Computed values

crystal & symmetry & system & theory & remark & result & measured \\
\hline
B2 RuZr(110) surface & - & 13.7 Å thick layer & DFT-PBEsol & - & theoretical band gap 0.00 eV & - \\
TiWTe8(100) surface & P422 & 12.9 Å thick layer & DFT-PBEsol & - & mean distance to the nearest neighbour 2.818 Å; distance between the film's outermost nuclei 10.65 Å; shortest distance between two atoms 2.798 Å & - \\
fluorite-type PtSn2(111) surface & Fm-3m & 15.1 Å thick layer & MS2 & doubtful: it includes the strain energy of another functional's geometry & surface energy 0.73 J/m² & - \\
Li2PtF6(001) surface & P4_2/mnm & 4.6 Å thick layer & DFT (LDA) & - & ionization energy 6.71 eV & - \\
Y2ScAlN4 & R3m & - & DFT-HSE06 & - & theoretical smallest direct gap 2.259 eV & - \\
CdI2 & - & Al_Cd defect in a sheet, in-plane strain εxx = εyy = +2.25%, 14.3% Al & HSE06@PBE & - & electron affinity 3.81 eV & - \\
zinc-blende InP & F-43m & (110) surface, 18.7 Å film & WC & - & ionization energy 5.16 eV & ionisation energy = 5.69 eV ((110) face, photoelectric threshold) \\
Ge(0001) surface & P6_3/mmc & 12.4 Å thick layer & revPBE & doubtful: it includes the strain energy of another functional's geometry & surface energy 0.29 J/m² & Ge (Fd-3m): surface energy = 1.06 J/m² ({111} implied) \\